DFT results

Calculations on CuBiW₂O₈ (space group P1) (-1% biaxial strain parallel to (001)) with DD-r2SCANH yield a theoretical band gap of 2.45 eV. Measurements on unstrained CuBiW2O8 (P1) find a band gap of 1.97 eV (powder, band-edge photoluminescence). With evGW@r2SCAN, we obtain for ordered In₀.₅Al₀.₅P₀.₇₅Sb₀.₂₅ (space group R3m) a theoretical band gap of 1.49 eV. Calculations on Cs2K2ZnP2 (space group R-3m) with hybrid DFT (HSE06) yield a theoretical band gap of 1.61 eV. Calculations on WNb₂Rh₃ (space group P4/mmm) with v2-sregTM yield a theoretical band gap of 0.00 eV. With hybrid DFT (HSE06), we obtain for PbMg₂ZnSe₄ (space group Pm) (lattice fixed to that of PbCd₂ZnSe₄) a theoretical band gap of 1.55 eV. Calculations on Sc2IrAg (space group P4/mmm) with hybrid DFT (HSE06) yield a theoretical band gap of 0.00 eV. With SOGGA, we obtain for akimotoite (magnesium metasilicate) (space group R-3) (+4.5% axial strain in the [0001] direction) a theoretical band gap of 5.53 eV. In experiments on unstrained MgSiO3 (enstatite, Pbca), the band gap is 8.8 eV (300 K, normal-incidence specular reflectance). With hybrid DFT (HSE06), we obtain for NiCuSb2 (space group P-3m1) a theoretical band gap of 0.00 eV. With vdW-DF-cx, we obtain for strontium titanium oxide (space group R-3) (ε_biax = +3% in the (10-10) plane, all other strains zero) a theoretical band gap of 3.54 eV. In experiments on unstrained SrTiO3 (Pm-3m), the band gap is 3.2 eV (bulk). Calculations on RbAuICl (space group Cm) (lattice fixed to that of KAuICl) with GW (G0W0@HSE06) yield a theoretical band gap of 6.08 eV. Calculations on sodium tin tribromide (space group Cmc2₁) (+0.5% biaxial strain parallel to (010)) with hybrid DFT (HSE06) yield a theoretical band gap of 3.01 eV. Calculations on Na3BiSe4 (space group Cmmm) with DFT (r2SCAN) (remark: doubtful: it relaxed to a cell whose proportions differ from the given one's by over 8%) yield a theoretical band gap of 0.00 eV.